Calculated properties

compound; space group; case; observed; theory; remark; result
Mn3Ga; P63/mmc, #194; under 6 GPa; Mn3Ga (I4/mmm) at ambient pressure: ordered moment = 2 μB (powder, for Mn, neutron diffraction); LDA; not the ground state; "DOS near E_F (about ±0.2 eV) 1.415 states/eV per atom; spin polarization ratio near the Fermi energy 32.45 %; maximum spin magnetic moment on a single atom 0.658 μB"
CaYPd4Si2P2; P4mm, #99; -; -; HSE12; -; DOS near E_F (about ±0.2 eV) 0.259 states/eV per atom